DFT results

At the PET-OMat-S (machine-learned potential) level, Y$_2$Pd$_8$GaAl [Cmmm, orthorhombic] shows a lowest zone-center optical phonon frequency (negative if imaginary) of 36.29 cm-1. At the PBE level, NaMgAs [P4/nmm, tetragonal] (-1.5% [001] uniaxial strain) shows a lowest zone-center optical phonon frequency (negative if imaginary) of 79.87 cm-1. At the LDA level, InAlPSb [P3m1, trigonal] shows a lowest zone-center optical phonon frequency (negative if imaginary) of 47.36 cm-1. According to PET-MAD-S 1.6 (machine-learned potential), ordered Ta$_{0.25}$Nb$_{0.75}$Bi [Pmm2, orthorhombic] has a lowest zone-center optical phonon frequency (negative if imaginary) of 41.77 cm-1. At the PBEsol level, Ge3Si [P63mc] shows a lowest zone-center optical phonon frequency (negative if imaginary) of 50.23 cm-1. At the PET-OMat-S (machine-learned potential) level, MgCuAsBr [P4/mmm, tetragonal] shows a lowest zone-center optical phonon frequency (negative if imaginary) of 24.25 cm-1. According to r2SCAN+D3(BJ), β-GaS [P63/mmc] (+3% biaxial strain in the (0001) plane) has a lowest zone-center optical phonon frequency (negative if imaginary) of 23.36 cm-1. According to PBEsol, Ag$_2$PdH$_4$ [I4/mmm, tetragonal] has a lowest zone-center optical phonon frequency (negative if imaginary) of -349.6 cm-1. According to PBE, rocksalt AgCl (-3% biaxial strain in (111), no Poisson relaxation) has a lowest zone-center optical phonon frequency (negative if imaginary) of 117.5 cm-1, an ε$_∞$ (isotropic average) of 5.147, a long-wavelength index of refraction (isotropic average) of 2.269 and an optical birefringence (extraordinary minus ordinary) of 0.024. When unstrained AgCl (Fm-3m) is measured, the electronic permittivity is 4 and the refractive index is 2.0105 (at 1500 nm, 297.05 K). At the PBE level, CuAu-ordered Ga2AsP [P-4m2] (+1% biaxial strain in the (001) plane) shows a lowest zone-center optical phonon frequency (negative if imaginary) of 90.10 cm-1. According to PBEsol, w-BN [P6$_3$mc, hexagonal] (+2% [0001] uniaxial strain) has a lowest zone-center optical phonon frequency (negative if imaginary) of 465.6 cm-1 and an ε$_∞$ (isotropic average) of 4.678. When unstrained BN (zincblende, F-43m) is measured, the electronic permittivity is 4.5. According to PET-OMAD-S+D3(BJ) (machine-learned potential), InAlPAs [R3m] has a lowest zone-center optical phonon frequency (negative if imaginary) of 57.94 cm-1. According to PBEsol, CsAg3S2 [C2/m] has a lowest zone-center optical phonon frequency (negative if imaginary) of 37.16 cm-1. According to r2SCAN+rVV10, HfSeS [P-3m1] (+3% biaxial strain in the (0001) plane) has a lowest zone-center optical phonon frequency (negative if imaginary) of 15.08 cm-1. According to PET-OMat-S (machine-learned potential), ordered Rb$_{0.5}$Li$_{0.5}$Se [P6$_3$/mmc, hexagonal] has a lowest zone-center optical phonon frequency (negative if imaginary) of -126.3 cm-1. At the r²SCAN level, AlB2-type YB2 [P6/mmm] (+2.4% biaxial strain in the (0001) plane) shows a lowest zone-center optical phonon frequency (negative if imaginary) of 338.6 cm-1. According to PET-OMAD-S (machine-learned potential), Ag3Cu3SnSb [Pmm2] has a lowest zone-center optical phonon frequency (negative if imaginary) of 57.90 cm-1. According to PBEsol, AuCl [P6$_3$mc, hexagonal] has a lowest zone-center optical phonon frequency (negative if imaginary) of -65.11 cm-1. According to PBEsol, beta-SiC (+1% biaxial strain in (001), no Poisson relaxation) has a lowest zone-center optical phonon frequency (negative if imaginary) of 768.0 cm-1, an ε$_∞$ (isotropic average) of 7.127, a long-wavelength index of refraction (isotropic average) of 2.670 and an optical birefringence (extraordinary minus ordinary) of -0.007. Experimentally, unstrained SiC (3C, F-43m) has an electronic permittivity of 6.52. Experimentally, unstrained SiC (3C, zincblende, F-43m) has a refractive index of 2.7 (298 K). Experimentally, unstrained SiC (phase not stated) has a size of the birefringence of 0.043 (single crystal, at 589 nm). According to PET-OMat-S (machine-learned potential), Mg$_2$NiCd$_2$Zn [F222, orthorhombic] has a lowest zone-center optical phonon frequency (negative if imaginary) of 35.22 cm-1. According to LDA, GaAl$_2$AsSb$_2$ [P3m1, trigonal] (-1.5% equibiaxial strain in (0001)) has a lowest zone-center optical phonon frequency (negative if imaginary) of 45.02 cm-1. At the PET-OMat-S (machine-learned potential) level, MnPt2CoB2 [Cm] shows a lowest zone-center optical phonon frequency (negative if imaginary) of 97.25 cm-1. According to PET-OMat-S (machine-learned potential), hcp Ru [P63/mmc] has a lowest zone-center optical phonon frequency (negative if imaginary) of 190.3 cm-1. According to PBE, cubic K2SiF6 [Fm-3m] (+1.6% uniaxial strain along [001]) (remark: doubtful) has a lowest zone-center optical phonon frequency (negative if imaginary) of 27.23 cm-1. According to SevenNet-l3i5 (machine-learned potential), MgZnO2 [P3m1] (-3% uniaxial strain along [0001]) has a lowest zone-center optical phonon frequency (negative if imaginary) of 135.4 cm-1. At the PBE level, AlIn$_2$GaO$_6$ [R3, rhombohedral] (at the lattice parameters of ScIn$_2$GaO$_6$) shows a lowest zone-center optical phonon frequency (negative if imaginary) of 111.6 cm-1. According to PBEsol, RbYOS [Pmm2] has a lowest zone-center optical phonon frequency (negative if imaginary) of 44.96 cm-1 and an ε$_∞$ (isotropic average) of 3.601. According to PBE+D3(BJ), InGaSeTe [P-3m1] (+2% biaxial strain in the (0001) plane, other dimensions held) has a lowest zone-center optical phonon frequency (negative if imaginary) of 15.47 cm-1. According to PBEsol, ScIn3N4 [Pm-3m] (-4.5% biaxial strain in the (001) plane) has a lowest zone-center optical phonon frequency (negative if imaginary) of -123.9 cm-1. At the PBE level, KZn2 [Fd-3m] shows a lowest zone-center optical phonon frequency (negative if imaginary) of 21.68 cm-1. At the MACE-MPA-0 (machine-learned potential) level, Co$_6$Zn$_2$CSe [P4/mmm, tetragonal] shows a lowest zone-center optical phonon frequency (negative if imaginary) of -223.4 cm-1. According to PET-OMat-S (machine-learned potential), Ta$_3$NbC$_2$N$_2$ [P3m1, trigonal] has a lowest zone-center optical phonon frequency (negative if imaginary) of 40.91 cm-1.